When Bi2TeSSe (Pm) is calculated with r2SCAN+D4, the computed bandgap energy is 0.63 eV.
We ran HSE06@PBE on an isolated sheet of 1T-hafnium disulphide (P-3m1, no. 164) (2 monolayers) and found that its computed bandgap energy is 2.07 eV. Experimentally, bulk HfS2 (P-3m1) has a band gap of 2.02 eV (300 K, transmittance and thermoreflectance).
We ran HSE on triclinic AuH4CoO4 (P-1, no. 2) and found that its computed bandgap energy is 0.00 eV.
We ran HSE06@PBE on the (110) surface plane of orthorhombic disilicon dinitride oxide (Cmc21, no. 36) (thickness t = 9.4 Å) and found that its computed bandgap energy is 5.07 eV.
We ran GGA-PBE on the (110) surface plane of β-AlPt (thickness t = 10.8 Å) and found that its computed bandgap energy is 0.00 eV. As measured, bulk AlPt (cubic chiral B20 (FeSi type), P213) has a band gap of 0 eV (metallic, no gap).
When δ2-molybdenum mononitride is calculated with revPBE, the computed bandgap energy is 0.00 eV. Experiment gives MoN (phase not stated) a band gap of 0 eV (a metal, no gap).
When a (001)-oriented film of table salt (~14 Å thick, outermost Na replaced by K) is calculated with HSE06@PBE, the computed bandgap energy is 5.86 eV.
When the (010) surface plane of fergusonite yttrium niobate (C2/c, no. 15) (thickness t = 5.5 Å) is calculated with r²SCAN, the computed bandgap energy is 4.57 eV. As measured, bulk YNbO4 (monoclinic fergusonite, C2/c) has a band gap of 4.56 eV (powder, 300 K, diffuse reflectance).
We ran LDA on the (001) surface plane of monoclinic TiW (P21/m, no. 11) (thickness t = 20.5 Å) and found that its computed bandgap energy is 0.00 eV.
When orthorhombic Fe7Co5Pt2 (Cmmm, no. 65) is calculated with GGA-PBE, the computed bandgap energy is 0.00 eV.
We ran HSE on NaHg2SI (P4/mmm) and found that its computed bandgap energy is 0.00 eV.
We ran HSE06@PBE on a (110)-oriented film of sodium iodide (~11 Å thick, outermost Na replaced by Li) and found that its computed bandgap energy is 4.13 eV.
We ran HSE06@PBE on the (010) surface plane of monoclinic ordered In0.5Al0.5N (Cm, no. 8) (thickness t = 8.3 Å) and found that its computed bandgap energy is 2.12 eV. In experiments on In0.5Al0.5N (alloy, wurtzite, P63mc), the optical gap is 2.56 eV (film, sputtered on sapphire, degenerate n-type 10^20-10^21 cm-3, Burstein-Moss shifted).
We ran r2SCAN+D3(BJ) on tetragonal cadmium(II) chloride (P-4m2, no. 115) and found that its computed bandgap energy is 3.49 eV. When CdCl2 (R-3m) is measured, the band gap is 6.4 eV (single crystal, near-normal-incidence reflectance).
When BaSrO4 (Pmn21) is calculated with r²SCAN, the computed bandgap energy is 2.89 eV.
When a sheet of ZrSe2 (P63/mmc) (1 layer) is calculated with GGA-PBE, the computed bandgap energy is 0.72 eV. Experiment gives ZrSe2 (P-3m1) a band gap of 1.1 eV (film, doped, 1 layer, 300 K, ARPES).